{"compound": "monoclinic Pb3Nb2O8", "space_group": "C2", "method": "HSE06", "calculated Eg (direct) [eV]": 4.548}
{"compound": "W2Te3S", "system": "sheet, +1.5% biaxial strain in its plane", "method": "r2SCAN", "calculated Eg (direct) [eV]": 1.230}
{"compound": "monoclinic SrHfTa2O8", "space_group": "Cm", "system": "+1.5% equibiaxial strain in (001)", "method": "HSE06@PBE", "calculated Eg (direct) [eV]": 5.283}
{"compound": "CoSbS", "space_group": "P213", "system": "-1.5% uniaxial strain along [001], other dimensions held", "lab value": "unstrained CoSbS (pararammelsbergite type, Pbca): band gap 0.5 eV (thermal gap, from data above 600 K, resistivity vs temperature)", "method": "PBE0", "remark": "doubtful: the step to a band edge, which was taken from another method's bands, may not hold here", "calculated Eg (direct) [eV]": 2.209}
{"compound": "cubic Tl3PBr6", "space_group": "Fm-3m", "system": "under an applied pressure of 0.5 GPa", "method": "PBE0@PBE", "calculated Eg (direct) [eV]": 1.597}
{"compound": "orthorhombic SiGeO4", "space_group": "Cmmm", "method": "HSE06", "calculated Eg (direct) [eV]": 4.954}
{"compound": "InBPAs", "space_group": "R3m", "method": "BLYP", "remark": "doubtful: the gap is so narrow that the bands may be crossed or inverted", "calculated Eg (direct) [eV]": 0.127}
{"compound": "cubic barium monoselenide", "space_group": "Fm-3m", "system": "cell parameters taken from BaS", "lab value": "unstrained BaSe (NaCl structure, Fm-3m): smallest direct gap 3.66 eV (2 K, at X)", "method": "PBE+D4", "calculated Eg (direct) [eV]": 1.859}
{"compound": "tetragonal YScInN3", "space_group": "I4mm", "method": "PBE", "calculated Eg (direct) [eV]": 0.697}
{"compound": "cubic perovskite barium zirconium oxide", "system": "+0.75% equibiaxial strain in (001)", "lab value": "unstrained BaZrO3 (cubic perovskite, Pm-3m): smallest direct gap 4.89 eV (UV-visible transmittance)", "method": "GW (G₀W₀@PBEsol)", "calculated Eg (direct) [eV]": 4.948}
{"compound": "In5AlN6", "space_group": "P31m", "method": "PBE", "calculated Eg (direct) [eV]": 0.188}
{"compound": "wurtzite gallium monoarsenide", "system": "-1.5% equibiaxial strain in (0001)", "lab value": "unstrained GaAs (sphalerite, F-43m): band gap 1.43 eV (at Γ)", "method": "PBEsol", "calculated Eg (direct) [eV]": 0.453}
{"compound": "hieratite (KSF)", "lab value": "optical gap 9.6 eV (powder, 7.3 K, exciton peak in synchrotron VUV luminescence excitation spectrum)", "method": "HSE06@PBE", "calculated Eg (direct) [eV]": 9.462}
{"compound": "trigonal MgZn2O3", "space_group": "P-3m1", "system": "+3% equibiaxial strain in (0001)", "lab value": "MgZn2O3 (alloy, P63mc): band gap 3.99 eV (film, optical transmission)", "method": "rSCAN", "calculated Eg (direct) [eV]": 2.425}
{"compound": "cubic TiGeO4", "space_group": "F-43m", "system": "under an applied pressure of 4.5 GPa", "method": "PBEsol", "calculated Eg (direct) [eV]": 4.699}
{"compound": "NaCl-type thallium monobromide", "system": "uniaxial strain ∥ [001]: -1.2%", "lab value": "unstrained TlBr (Pm-3m): smallest direct gap 3.05 eV (optical)", "method": "GW (G₀W₀@LDA)", "calculated Eg (direct) [eV]": 3.088}
{"compound": "InAlPSb", "space_group": "Pmm2", "system": "+1.2% uniaxial strain along [001]", "method": "GW (G₀W₀@PBE)", "calculated Eg (direct) [eV]": 0.624}
{"compound": "orthorhombic calcium dichloride", "space_group": "Pnnm", "lab value": "band gap 10.5 eV (single crystal, XPS and quantum yield)", "method": "GW (G₀W₀@LDA)", "calculated Eg (direct) [eV]": 8.351}
{"compound": "B3 aluminium antimonide", "lab value": "smallest direct gap 2.3 eV (300 K)", "method": "PBE", "calculated Eg (direct) [eV]": 1.433}
{"compound": "trigonal MgCdS2", "space_group": "P3m1", "system": "under an applied pressure of 4 GPa", "method": "mBJ", "calculated Eg (direct) [eV]": 3.656}
{"compound": "CuAu-ordered Ga2AsP", "space_group": "P-4m2", "system": "+3% biaxial strain in the (001) plane", "lab value": "GaP0.5As0.5 (alloy, F-43m): smallest direct gap 2.04 eV (polycrystal, 1e+17 carriers per cm³, 300 K, electroreflectance)", "method": "PBEsol", "calculated Eg (direct) [eV]": 0.545}
{"compound": "rhombohedral Mg2SnGeO6", "space_group": "R3", "system": "uniaxial strain ∥ [11-20]: +1%", "method": "revPBE+D3", "calculated Eg (direct) [eV]": 3.114}
{"compound": "orthorhombic MgZnO2", "space_group": "Pmn21", "lab value": "MgZnO2 (alloy, P63mc): band gap 4.5 eV (film)", "method": "HSE06@PBE", "calculated Eg (direct) [eV]": 3.659}
{"compound": "vacancy-ordered double perovskite rubidium hexachlorozirconate", "method": "r2SCAN", "calculated Eg (direct) [eV]": 4.023}
{"compound": "trigonal Zn2STe", "space_group": "P3m1", "method": "HSE06", "calculated Eg (direct) [eV]": 1.254}
{"compound": "zincblende aluminum monophosphide", "system": "under an applied pressure of 3 GPa", "lab value": "AlP (zincblende, F-43m) at ambient pressure: smallest direct gap 3.62 eV (300 K, excitonic gap, photoluminescence)", "method": "HSE06@PBE", "calculated Eg (direct) [eV]": 4.468}
{"compound": "ZrSSe", "system": "sheet", "method": "HSE06", "calculated Eg (direct) [eV]": 1.370}
{"compound": "orthorhombic WCrO6", "space_group": "Amm2", "method": "TPSS", "calculated Eg (direct) [eV]": 1.751}
{"compound": "monoclinic yttrium orthoniobate", "space_group": "P2/c", "system": "Pc before optimization", "lab value": "YNbO4 (C2/c): band gap 4.1 eV", "method": "PBEsol", "calculated Eg (direct) [eV]": 3.666}
{"compound": "β-gallium mononitride", "lab value": "band gap 3.27 eV (zinc-blende, approximate value)", "method": "HSE06@PBE", "calculated Eg (direct) [eV]": 3.030}
{"compound": "monoclinic Ge2STe", "space_group": "Cm", "method": "HSE06@PBE", "calculated Eg (direct) [eV]": 0.798}
{"compound": "ScPb2NbO6", "space_group": "Amm2", "system": "+2% biaxial strain in the (100) plane", "lab value": "unstrained ScPb2NbO6 (alloy, Pm-3m): band gap 3.2 eV (optical absorption edge)", "method": "HSEsol", "calculated Eg (direct) [eV]": 3.773}